First-principles data

Calculations on an ordered MgS₀.₂Te₀.₈(100) slab (I4̄m2) (6.7 Å thick film) with mBEEF (remark: doubtful: the cells may differ in a second way, such as a distortion that only some of them made, so their differences needn't come from the stated change) yield a theoretical smallest direct gap of 2.803 eV. With HSE06 hybrid DFT, we obtain for MgLa₂O₄ (Cmce) a theoretical smallest direct gap of 4.855 eV. With HISS, we obtain for a Rh2O3(II)-type Ga₂O₃(100) slab (3.7 Å thick film) a theoretical smallest direct gap of 4.576 eV. In experiments on bulk Ga2O3 (β, C2/m), the smallest direct gap is 4.9 eV (ARPES). Calculations on alpha-ZrI₂ (P2₁/m) with r2SCAN meta-GGA yield a theoretical smallest direct gap of 0.436 eV. In the lab, ZrI2 (P21/m) shows a band gap of 0.1 eV (α (β-MoTe2 type), approximate, electrical). Calculations on an Ag₂TeS₂Se(010) slab (Cmc2₁) (12.6 Å thick film) with DFT-LDA yield a theoretical smallest direct gap of 1.317 eV. Calculations on a Na₂ZnSiSe₄(100) slab (I4̄) (10.0 Å thick film) with HISS yield a theoretical smallest direct gap of 3.657 eV. With HSE12, we obtain for a SrIn₂I₄(100) slab (C2/m) (6.1 Å thick film) a theoretical smallest direct gap of 3.566 eV. With HSE06 hybrid DFT, we obtain for a FrRbCu₂Te₂(010) slab (Cm) (4.3 Å thick film) a theoretical smallest direct gap of 2.404 eV. Calculations on Sr₂RuH₆ (Fm3̄m) with HISS yield a theoretical smallest direct gap of 4.390 eV. With r2SCAN meta-GGA, we obtain for an Al₃PAs₂(010) slab (Imm2) (6.0 Å thick film) a theoretical smallest direct gap of 0.785 eV. With vdW-DF2, we obtain for an ordered Cd₀.₅Zn₀.₅S(100) slab (Pna2₁) (10.2 Å thick film) a theoretical smallest direct gap of 1.601 eV. With HISS, we obtain for the (11-20) surface of ZnO (R3m) (8.1 Å film) a theoretical smallest direct gap of 3.758 eV. Experimentally, bulk ZnO (wurtzite, P63mc) has a band gap of 3.4 eV (300 K). With HISS+SOC, we obtain for a CdHg₂SeTe₂(100) slab (Cmc2₁) (6.7 Å thick film) a theoretical smallest direct gap of 2.197 eV. With HSE06 hybrid DFT, we obtain for an ordered Zr₀.₅Ti₀.₅O₂(100) slab (P4̄2₁m) (9.4 Å thick film) a theoretical smallest direct gap of 4.617 eV. In the lab, bulk Zr0.5Ti0.5O2 (alloy, Pbcn) shows a band gap of 3.65 eV (diffuse reflectance at room temperature). Calculations on an InGaAl₃As₅(010) slab (Cm) (8.1 Å thick film) with HSE06 hybrid DFT yield a theoretical smallest direct gap of 2.026 eV. With HSEsol+SOC, we obtain for the (010) surface of Ag2SiTe3 (Imm2) (19.4 Å film) (remark: doubtful: the gap is so narrow that the bands may be crossed or inverted) a theoretical smallest direct gap of 0.131 eV. With HSE06 hybrid DFT, we obtain for a Sb₆S₂Te₇(110) slab (C2/m) (8.2 Å thick film) a theoretical smallest direct gap of 1.107 eV. Calculations on ScAgTe₂ (R3m) with HSE06 hybrid DFT yield a theoretical smallest direct gap of 1.876 eV. With HSE06 hybrid DFT, we obtain for a Rb₂PdP₂(100) slab (Cmcm) (13.0 Å thick film) a theoretical smallest direct gap of 1.016 eV. With HISS, we obtain for an ordered Rb₀.₂K₀.₈F(010) slab (C2/m) (7.6 Å thick film) a theoretical smallest direct gap of 7.228 eV. With HSE06 hybrid DFT, we obtain for a Cu₂GeS₃(010) slab (Fdd2) (11.2 Å thick film) a theoretical smallest direct gap of 1.579 eV. As measured, bulk Cu2GeS3 (Cc) has a band gap of 1.65 eV (powder, 295 K, quantum-efficiency edge). Calculations on delta-GaSe (P63mc) with DFT-LDA yield a theoretical smallest direct gap of 0.725 eV. Measurements on GaSe (P63mc) find a band gap of 2.3 eV (film, 3 layers, 77 K, scanning tunnelling spectroscopy). With HSE06 hybrid DFT, we obtain for a Li₂GeF₆(101) slab (P4₂/mnm) (8.1 Å thick film) a theoretical smallest direct gap of 8.885 eV. Calculations on a 2D slab of HfZrSSe₃ (Cm) (layer count 3) with DFT-LDA yield a theoretical smallest direct gap of 0.437 eV. Calculations on a Ga₅N₂P₃(100) slab (Imm2) (7.1 Å thick film) with HSE06 hybrid DFT yield a theoretical smallest direct gap of 2.404 eV. Calculations on the (11-20) surface of GaAl3As2Sb2 (P3m1) (4.2 Å film) with DFT-LDA yield a theoretical smallest direct gap of 1.764 eV. With r2SCAN meta-GGA, we obtain for a Cd₂ZnWO₆(010) slab (P2₁/c) (8.2 Å thick film) a theoretical smallest direct gap of 2.513 eV. With r2SCAN meta-GGA, we obtain for a Cs₂BaI₄(100) slab (C2/m) (13.4 Å thick film) a theoretical smallest direct gap of 4.272 eV. With HLE17, we obtain for a (100) film of Rb2PBr5 (about 12 Å thick (on the ordered crystal's own axes), with I for the outermost Br) a theoretical smallest direct gap of 2.454 eV. Calculations on a slab cut parallel to the (110) plane of ScCuSe₂ (thickness t ≈ 11 Å (ordered-cell indices), Te substitution at the outermost Se sites) with DFT (PBEsol) yield a theoretical smallest direct gap of 0.970 eV. With HSE06 hybrid DFT, we obtain for an ordered Cd₀.₇₅Hg₀.₂₅Te(112̄0) slab (P3m1) (11.5 Å thick film) a theoretical smallest direct gap of 1.853 eV. When Cd0.75Hg0.25Te (alloy, F-43m) is measured, the optical gap is 1.03 eV (film, electrodeposited, annealed at 300 C, optical absorption). Calculations on Tl₄InBr₅ (I4/m) with r2SCAN+SOC yield a theoretical smallest direct gap of 2.015 eV.